Simulation summary

As measured, Ta2O5 (phase not stated) has an electron affinity of 3.3 eV.
Q: What does DFT (PBEsol) give for the (010) surface of Ta2O5 (Cmmm) (19.7 Å film)?
A: The electron affinity is 4.92 eV.

Q: What does DFT (PBEsol) give for the ordered In0.5Ga0.5P0.5Sb0.5(11-20) surface (R3m) (film thickness 6.4 Å)?
A: The electron affinity is 4.67 eV.

Q: What does PBE+D3(BJ) give for the Rb4HCl3(1 1 0) surface (P4/mmm) (film thickness 16.1 Å)?
A: The electron affinity is 0.83 eV.

In experiments on SiO2 (amorphous), the electron affinity is 0.9 eV (300 K, approximate).
Q: What does DFT (PBEsol) give for the (001) surface of α-cristobalite SiO2 (P41212) (8.8 Å film)?
A: The electron affinity is 4.46 eV.

Task: estimate the r²SCAN+D4 result for a sheet of BiSbSe3 (R3m) (2 layers) (remark: doubtful).
Answer: electron affinity 4.91 eV

Task: estimate the DFT (PBE) result for the (001) surface of Al2Si2O7 (C2/c) (8.8 Å film).
Answer: electron affinity 2.14 eV

Q: What does DFT (r2SCAN) give for the (11-20) surface of LiNbO2 (P63/mmc) (5.7 Å film)?
A: The electron affinity is 2.58 eV.

Q: What does HSE06@PBE give for the rock-salt MgS(0 0 1) surface (Fm-3m) (film thickness 7.8 Å)?
A: The electron affinity is 2.36 eV.

Q: What does DFT (r2SCAN) give for an ultrathin sheet of BiSb3Se3Te3 (Cm) (1L) (remark: doubtful)?
A: The electron affinity is 4.65 eV.

Q: What does PBEsol+D3(BJ) give for an ultrathin sheet of Bi6TeS5Se3 (remark: doubtful)?
A: The electron affinity is 4.94 eV.

Task: estimate the r²SCAN+D3(BJ) result for the ordered AlP0.5Sb0.5(11-20) surface (R3m) (film thickness 6.2 Å).
Answer: electron affinity 4.97 eV

Q: What does DFT (r2SCAN) give for the RbLuOS(11-20) surface (R3m) (film thickness 5.5 Å)?
A: The electron affinity is 1.96 eV.

Q: What does DFT (PBEsol) give for the (11-20) surface of Al3N2As (P3m1) (6.5 Å film)?
A: The electron affinity is 4.07 eV.

Q: What does DFT-LDA give for the ordered GaSe0.5S0.5(1 0 0) surface (Pmn2_1) (film thickness 7.5 Å)?
A: The electron affinity is 4.57 eV.

Q: What does PBE+D3(BJ) give for an ultrathin sheet of SbGaSe2Te (remark: doubtful)?
A: The electron affinity is 4.29 eV.

Task: estimate the DFT (r2SCAN) result for the β-Sn3N4(0001) surface (P6_3/m) (film thickness 6.9 Å).
Answer: electron affinity 5.56 eV

Q: What does DFT (PBE) give for a sheet of WSSe (P-3m1) (4 layers)?
A: The electron affinity is 3.55 eV.

Experiment gives CsI (Pm-3m) an electron affinity of 0.1 eV.
Q: What does DFT (r2SCAN) give for the NaCl-type CsI(0 0 1) surface (film thickness 15.3 Å)?
A: The electron affinity is 1.09 eV.

Measurements on PbS (Fm-3m) find an electron affinity of 4.6 eV (300 K).
Task: estimate the DFT (r2SCAN) result for the (1 1 0) surface plane of galena (PbS) (film thickness 10.4 Å).
Answer: electron affinity 4.19 eV

Task: estimate the DFT (PBEsol) result for the Sc2O3(0001) surface (R-3c) (film thickness 4.8 Å).
Answer: electron affinity 1.47 eV

When GeSe (Pnma) is measured, the electron affinity is 4.27 eV (ionisation energy less the band gap).
Task: estimate the rev-vdW-DF2 result for an ultrathin sheet of orthorhombic GeSe (1L).
Answer: electron affinity 3.54 eV

Task: estimate the MS2 result for the ordered Sn0.5Ge0.5Se0.5Te0.5(11-20) surface (R3m) (film thickness 8.5 Å).
Answer: electron affinity 4.10 eV

Q: What does HSE06@PBE give for a sheet of Mo2S3Se (remark: doubtful)?
A: The electron affinity is 3.83 eV.

Task: estimate the DFT (PBEsol) result for the In2AlP2As(0 1 0) surface (Cm) (film thickness 8.2 Å).
Answer: electron affinity 4.04 eV

As measured, MoS2 (P63/mmc) has an electron affinity of 4 eV.
Q: What does PBE+D2 give for an ultrathin sheet of rhombohedral MoS2 (layer count 3) (remark: doubtful)?
A: The electron affinity is 4.19 eV.

Task: estimate the DFT (PBEsol) result for the (0 0 1) surface plane of argutite (GeO2) (film thickness 5.8 Å).
Answer: electron affinity 5.93 eV

Q: What does HSE06@PBE give for an ultrathin sheet of Si2Ge2H (chlorine replacing the outermost hydrogen)?
A: The electron affinity is 5.02 eV.

Experiment gives GaSe (phase not stated) an electron affinity of 3.35 eV.
Task: estimate the r²SCAN+D4 result for an ultrathin sheet of γ-GaSe (R3m) (1L).
Answer: electron affinity 3.51 eV

Task: estimate the DFT-LDA result for the GaAl2NP2(1 0 0) surface (I-4m2) (film thickness 7.3 Å).
Answer: electron affinity 4.42 eV

Q: What does r²SCAN+rVV10 give for an ultrathin sheet of GeBiSbTe4 (R3m) (1L) (remark: doubtful)?
A: The electron affinity is 4.36 eV.

Task: estimate the DFT (PBE) result for the ordered In0.5Al0.5As0.5Sb0.5(1 1 0) surface (P222_1) (film thickness 13.1 Å).
Answer: electron affinity 4.03 eV

Task: estimate the DFT (PBE) result for the Ga2NP(11-20) surface (P3m1) (film thickness 5.3 Å).
Answer: electron affinity 4.44 eV